HSE06 run on B-O5Ta2 in C2/c, iridium at the tantalum position (Ir(Ta)), on 1 of 8 sublattice sites finished: substitution energy E_sub = 9.01 eV
PBEsol run on Ge2PdTi2 in P4/mbm finished: mean density of states in a window of roughly ±0.2 eV centred on E_F = 0.651 states/eV per atom
HSE06 run on (311)-oriented alpha-Po surface, 11.9-Å-thick slab finished: mean density of states in a window of roughly ±0.2 eV centred on E_F = 0.424 states/eV per atom
HSE06 run on ε-Ti2N in P42/mnm, Ta substituting for Ti, 1 in 16 finished: mean density of states in a window of roughly ±0.4 eV centred on E_F = 0.341 states/eV per atom
r2SCAN+rVV10 run on CrB-type BMn finished: net magnetization = 1.03 μB per atom [measured: saturation moment per atom 0.77 μB (10 K, vibrating-sample magnetometry)]
r²SCAN run on (110)-oriented Mo2Nb surface in I4/mmm, 6.7-Å-thick slab finished: mean nearest-neighbour distance = 2.684 Å, slab thickness between the outermost nuclei = 4.580 Å, shortest interatomic distance = 2.637 Å
PBEsol run on La3NPBi in P21/m, (010) surface, 8.6 Å film finished: electron affinity (EA) = 2.46 eV
r2SCAN+rVV10 run on MnRuIrGe in F-43m, (110) surface, 8.5 Å film finished: mean density of states in a window of roughly ±0.2 eV centred on E_F = 0.623 states/eV per atom, electron spin polarization in an energy window around E_F = 34.82 %, maximum local spin moment = 4.073 Bohr magnetons
PET-MAD-S 1.6 (machine-learned potential) run on (11-20)-oriented AuCaP surface in P63/mmc, 4.2-Å-thick slab finished: γ_surf = 0.97 J m⁻²
MACE-MPA-0 (machine-learned potential) run on NiV5 in Cmmm finished: atomic volume = 12.9 Å³/atom
PBEsol+DMFT run on (001)-oriented Cr2NiS4 surface in C2/m, 15.4-Å-thick slab finished: largest persistent d-electron local moment in the paramagnet = 2.769 Bohr magnetons, largest unscreened (instantaneous) d-shell local moment = 3.084 Bohr magnetons
HISS run on Al3Au7 in P63mc, neutral gold vacancy (V(Au)) (7-fold site), 40-atom simulation cell finished: mean density of states in a window of roughly ±0.4 eV centred on E_F = 0.233 states/eV per atom
HSE06 run on (110)-oriented AgLaYZn surface in P4mm, 5.1-Å-thick slab (remark: doubtful: it includes the strain energy of another functional's geometry) finished: γ_surf = 0.97 J m⁻²
PBEsol run on In2BPAs2 in Imm2, (010) surface, 7.8 Å film finished: mean density of states in a window of roughly ±0.2 eV centred on E_F = 0.214 states/eV per atom
r²SCAN run on CaGaIr2Si, (100) surface slab, ~8 Å thick, indexed on the ordered crystal's axes, outermost Ca replaced by La finished: computed electronic band gap = 0.00 eV
PBEsol run on O5Ru2 in C2/m finished: Debye temperature (elastic) = 452.3 K
r²SCAN run on (100)-oriented GaRhRuTa surface in I-4m2, 10.3-Å-thick slab finished: computed electronic band gap = 0.00 eV
PBEsol run on ordered Hg0.5Zn0.5Se in I-42d, copper at the mercury position (Cu(Hg)), on 1 of 10 sublattice sites finished: substitution energy E_sub = 0.58 eV
rMS-RPBEl run on C6Hf5Zr in P-3m1, neutral carbon vacancy (V(C)) (site 1 of 3), supercell size: 36 atoms, reference: pure elements (remark: doubtful: it includes the strain energy of another functional's geometry) finished: formation energy = 0.90 eV
WC run on (100)-oriented CrNi3Pt surface in C2/m, 6.3-Å-thick slab finished: E_vac − E_F = 4.11 eV
r²SCAN run on CPd2V2 in R-3m finished: mean density of states in a window of roughly ±0.2 eV centred on E_F = 0.975 states/eV per atom
r2SCAN+rVV10 run on Ca4Sr3 in I4/mmm finished: enthalpy of formation = 0.02 eV atom⁻¹
PBEsol run on GaIr2Ti in I4/mmm, neutral boron interstitial (B(i)), 32-atom simulation cell finished: mean density of states in a window of roughly ±0.4 eV centred on E_F = 0.303 states/eV per atom
r²SCAN run on Cu6Pt in R-3m, neutral platinum antisite on the copper site (Pt(Cu)) (site 2 of 3), 28-atom simulation cell finished: average outward relaxation of the first-neighbor shell around the defect = 0.036 Å, largest displacement of a host atom = 0.137 Å